Simulation summary

formula	symmetry	method	K0 [GPa]	experiment
Sn6Mn6Sc	P6/mmm	r2SCAN meta-GGA	65	-
V2NaO4	Pmmn	r2SCAN+U	86	-
3R-cuprous ferrite	-	r2SCAN+U	159	bulk modulus 156 GPa (3-layer polytype, powder, high-pressure XRD to 10 GPa)
AlMgLa3SrO8	Amm2	r2SCAN meta-GGA	154	-
SnMn2CaO6	R3	r2SCAN+U	152	-
PbAgF6	P-1	r2SCAN meta-GGA	21	-
PbTlSe2	Pmmn	r2SCAN+rVV10	50	-
Na3AlF6	P21/c	r2SCAN+rVV10	64	-
Hf3SiC	Cmcm	r2SCAN meta-GGA	172	-
FeMg2BiO6	R3	r2SCAN meta-GGA	160	-
FeNiS4	P2_1/c	r2SCAN meta-GGA	116	-
MnLi2GeO4	Pmn2_1	r2SCAN+U	88	-